Within SevenNet-0 (machine-learned potential), the potassium fluoride KF (space group Fm-3m, cubic) is found to have a bulk modulus K of 25 GPa. In experiments on it, the bulk modulus is 31.8 GPa (adiabatic). Within PBE, SiGe (space group Imm2) (+2% biaxial strain in the (001) plane) is found to have an average volume per atom of 22.8 Å3/atom. Within MACE-MPA-0 (machine-learned potential), A15 Mo3Ga (space group Pm-3n, cubic) (+0.75% biaxial strain in the (001) plane) is found to have an average volume per atom of 15.5 Å3/atom. As measured, unstrained Mo3Ga (Pm-3n) has a volume of 15.05 Å³/atom (45 K, diffraction). Ga (space group Cmce, orthorhombic) (+1.2% biaxial strain in the (100) plane) was studied in PBEsol, where its average DOS within approximately ±0.2 eV of the Fermi level equals 0.205 states/eV per atom, its strain energy per atom equals 1.846 meV atom⁻¹ and its average in-plane normal stress (+ tensile, − compressive) equals 1.129 GPa. Within rSCAN, cubic perovskite BaTiO3 is found to have a total energy with respect to the P4mm structure of 4.46 meV atom⁻¹. Within MACE-MPA-0 (machine-learned potential), the nickel molybdenum phosphide NiMoP2 (space group P6_3/mmc, hexagonal) (+2.4% uniaxial strain along [0001], other dimensions held) is found to have a strain energy per atom of 7.111 meV atom⁻¹ and a tension-positive uniaxial stress of 6.749 GPa. the Fe-Co-Pd compound Fe5Co3Pd2 (space group P4/mmm, tetragonal) was studied in PET-OMat-S (machine-learned potential), where its Hill-averaged shear modulus GH equals 70.57 GPa, its Young's modulus (Voigt–Reuss–Hill average) equals 185.7 GPa, its elastic stiffness constant C11 equals 233.8 GPa, its elastic stiffness constant C12 equals 114.3 GPa, its elastic stiffness constant C13 equals 147.6 GPa and its elastic stiffness constant C33 equals 229.7 GPa. Zr3SiO8 (space group Pmmm, orthorhombic) was studied in r2SCAN, where its average volume per atom equals 10.3 Å3/atom. Sr3NP (space group Pm-3m, cubic) was studied in PBEsol, where its unit cell dimension a equals 5.015 angstrom, its density ρ equals 4.053 g cm⁻³ and its mean nearest-neighbor separation equals 2.715 angstrom. the tantalum sulfide Ta2S5 (space group Pbam, orthorhombic) was studied in r2SCAN (remark: doubtful), where its harmonic mean of the directional hole effective masses equals 0.690 mₑ. PtNi3Ge2Si2 (space group Pm, monoclinic) was studied in PBE, where its ΔHf equals -0.43 eV per atom. B2CoNi (space group P4/mmm) was studied in r2SCAN (remark: doubtful: it includes the strain energy of another functional's geometry), where its ΔHf equals 0.05 eV per atom. Na2Sr6BiSbO12 (space group R-3, rhombohedral) was studied in PBE, where its unit cell dimension a equals 9.973 angstrom, its unit-cell parameter c equals 11.81 angstrom, its density ρ equals 5.361 g cm⁻³ and its mean nearest-neighbor separation equals 2.231 angstrom. Within PBEsol, the cesium gold sulfide Cs4Au6S5 (space group P31m, trigonal) (+1.5% uniaxial strain along [0001]) is found to have a unit cell dimension a of 10.19 angstrom, a unit-cell parameter c of 5.404 angstrom, a density ρ of 6.402 g cm⁻³, a mean nearest-neighbor separation of 2.621 angstrom, a shortest bond length from S to its first coordination sphere of 2.299 angstrom and a longest S–neighbour distance in the first coordination sphere of 2.305 angstrom. In the lab, unstrained Cs4Au6S5 (P31m) shows a = 10.243 Å (single crystal, single-crystal X-ray diffraction). TiBiO3 (space group R-3) was studied in HSE06, where its theoretical energy gap equals 1.61 eV. Within PBEsol, Y2PCl3 (space group P4/mmm, tetragonal) is found to have a unit cell dimension a of 5.464 angstrom, a unit-cell parameter c of 5.223 angstrom, a density ρ of 3.356 g cm⁻³, a mean nearest-neighbor separation of 2.652 angstrom, a shortest bond length from Cl to its first coordination sphere of 2.612 angstrom and a longest Cl–neighbour distance in the first coordination sphere of 2.732 angstrom. kappa-Fe3AlC was studied in rev-vdW-DF2, where its average volume per atom equals 10.4 Å3/atom. Within GW (G0W0 from PBE), WSSe (space group P-6m2, hexagonal) (-1% biaxial strain in the (0001) plane) (remark: doubtful) is found to have a theoretical energy gap of 1.30 eV. Experimentally, WSSe (P3m1) has an optical gap of 1.9 eV (film, 1 layer, 0 K, photoluminescence). the zinc vanadium fluoride ZnVF5 (space group C2/c, monoclinic) was studied in PBE+U, where its ΔHf equals -2.93 eV per atom. Within PBEsol, Ba2SrZr3O9 (space group P4/mmm) (remark: doubtful) is found to have a harmonic mean of the directional hole effective masses of 1.282 mₑ. the tungsten titanium ruthenium oxide W2TiRuO8 (space group Pm, monoclinic) was studied in PET-OMAD-S (machine-learned potential), where its average volume per atom equals 10.8 Å3/atom. Within GLLB-SC, CdZn3S2Se2 (space group P3m1) (-3.6% biaxial strain in the (0001) plane, other dimensions held) is found to have a theoretical energy gap of 1.59 eV. SnGeS3Se (space group Ima2, orthorhombic) (+3% biaxial strain in the (001) plane) was studied in PET-OMAD-S (machine-learned potential), where its average volume per atom equals 22.8 Å3/atom. the copper zinc oxide CuZnO2 (space group P3m1, trigonal) was studied in revPBE, where its D(EF) equals 0.712 states/eV per atom, its average band velocity magnitude at EF equals 2.082 10⁵ m/s, its Hill-averaged shear modulus GH equals 25.44 GPa, its Young's modulus (Voigt–Reuss–Hill average) equals 71.42 GPa, its elastic stiffness constant C11 equals 164.2 GPa and its elastic stiffness constant C12 equals 111.0 GPa.